- ScInSi2O7 (C2/m): PBE formation energy per atom -2.6 eV/atom
- GaAlP2 (Pmn21), +3% biaxial strain in (001), no Poisson relaxation: GFN1-xTB (tight binding) E_strained − E_unstrained 17.89 meV/atom, direction-averaged in-plane stress σip (positive for tension) 4.076 GPa
- CuAu-ordered Ga2AsP, under biaxial strain of -1.5% in the (001) plane: PW91 average electron effective mass 0.06 m₀
- Sc3In2N5 (I4/mmm): MACE-MPA-0 (machine-learned potential) K0 170 GPa
- cubic NbC, under biaxial strain of +2.25% in the (001) plane: LDA (remark: without LO-TO splitting) ω_max(Γ) 568 cm⁻¹ [measured: unstrained NbC (Fm-3m): zone-centre TO phonon = 17 THz (zone-centre optical mode, TO and LO not distinguished)]
- YSc2InN4 (P2/m): PET-MAD-S 1.6+D3(BJ) (machine-learned potential) K0 180 GPa
- rock-salt NaF: PBEsol νH 0.234, aggregate compressional wave velocity VP 5.726 km/s, transverse acoustic velocity vT in polycrystalline form 3.372 km/s, elastic-constant Debye temperature TD 480.8 K [measured: Poisson's ratio = 0.24 (cubic, 293 K, polycrystal average from single-crystal data), longitudinal speed of sound = 5.67 km/s (298 K), transverse speed of sound = 3.323 km/s (NaCl structure, polycrystal, derived from elastic constants and density, VRH average), Debye temperature = 492 K (NaCl structure, from elastic constants, near 0 K)]
- 2H-WSe2 (P63/mmc): HSE06 calculated bandgap 1.5 eV [measured: band gap = 1.3 eV (2H, time-resolved ARPES)]
- perovskite YVO3 (Pnma), starting from the orthorhombic Pnma phase: r²SCAN (remark: doubtful: it includes the strain energy of another functional's geometry) formation energy per atom -3.3 eV/atom
- Ti3VSi4 (Pmmm), under biaxial strain of -1.5% in the (010) plane: PBE average volume per atom 14 Å³/atom
- HfTaSe4, sheet, uniaxially strained in-plane by -1%, normal to a shortest lattice vector: PBE electronic density of states near the Fermi level (within about 0.2 eV) 0.368 states/eV per atom, E_strained − E_unstrained 0.896 meV/atom, 2D uniaxial stress σ (positive in tension) -0.745 N/m
- La2YSc3O9 (P3m1): MACE-MPA-0 (machine-learned potential) average volume per atom 13 Å³/atom
- Ge3Si2 (R-3m), under biaxial strain of -1.2% in the (0001) plane: PET-OMAD-S (machine-learned potential) average volume per atom 21 Å³/atom
- GeBi2Se2Te2, sheet: r²SCAN (remark: doubtful) ionization potential 4.6 eV
- BaPtSn (P-6m2): MACE-MPA-0 (machine-learned potential) average volume per atom 31 Å³/atom
- CsRbSnI6 (F-43m), under uniaxial strain of +2.25% in the [111] direction: PBEsol average volume per atom 43 Å³/atom